DFT results

Formula, Space group, System, measured, Theory, Remark, Result
Pb₂TiVO₆, No. 99, -, -, r2SCAN+U, -, calculated minimum vertical gap between the valence and conduction bands 1.92 eV
chlorofluoromethane, No. 4, -, -, HSE06 with spin-orbit coupling, -, CBM spin splitting (HSE06) 0.000 meV; Eg (HSE06+SOC) 7.70 eV; fraction of the valence-band-edge spin texture along a single axis (HSE06) 100 %; VB-edge spin splitting Δv from HSE06 8 meV; coefficient of the k-linear term in the valence-band-edge spin splitting calculated with HSE06 0.09 eV Å; HSE06 k-linear spin-splitting coefficient at the CBM 0.01 eV Å
BaPb2, P63/mmc, -, -, r²SCAN, -, net spin moment 0.0 μB per atom
Cs₂ReN₃, No. 9, -, -, r²SCAN, -, bulk elastic modulus 33 GPa
AlSi₈As, No. 160, -, -, r2SCAN+rVV10, -, ρ 2.63 g/cm^3; E_coh 4.61 eV atom⁻¹
Ga₁₂O₁₇(OH), No. 8, -, -, r²SCAN, -, ρ 5.77 g/cm^3; E_coh 4.79 eV atom⁻¹; electronic density of states at the Fermi level N(EF) 0.036 per eV per atom
PbHfTiSnO6, R3m, -, -, r²SCAN, -, enthalpy of formation -2.6 eV atom⁻¹
Cu₃In, No. 194, -, -, G0W0@r2SCAN, -, excited-electron lifetime at 2 eV from one-shot GW 13.7 fs; G₀W₀ IMFP for 2 eV electrons 15.7 nm; G₀W₀ IMFP for 5 eV electrons 4.2 nm; hot-hole lifetime at 2 eV (G0W0) 19.4 fs; hot-hole inelastic mean free path λh at 2 eV from one-shot GW 3.2 nm
PdBi2, Fm-3m, -, PdBi2 (I4/mmm): volume = 24.46 Å³/atom (diffraction), GGA-PBEsol, -, volume 26 A^3/atom
GeB₂As₄O₁₁, No. 5, -, -, "HSE06, of the electrons alone, at long wavelengths", -, n_max − n_min 0.128; optical refractive index 1.673
Sr₃RuO₅, No. 123, -, -, r²SCAN, -, shear modulus μ 71 GPa; tensile modulus 181 GPa
Y3Ta2NbO12, C2/c, -, -, r²SCAN, -, static k value 19
Mn₄AsTe₃, No. 215, -, -, r²SCAN, -, ρ 4.81 g/cm^3; energy above the lowest-energy combination of other phases 135 meV per atom; E_coh 3.26 eV atom⁻¹; electronic density of states at the Fermi level N(EF) 0.51 per eV per atom
NdTiTaO₆, No. 33, -, -, HSE, 4f levels left out, calculated bandgap energy 4.7 eV
Cs₂Li₂TiO₄, No. 2, -, -, HSE, -, calculated bandgap energy 5.5 eV
K₂CuCdSiAs₃, No. 6, (111̄) facet, -, r2SCAN+rVV10, -, surface formation energy 0.4 J m⁻²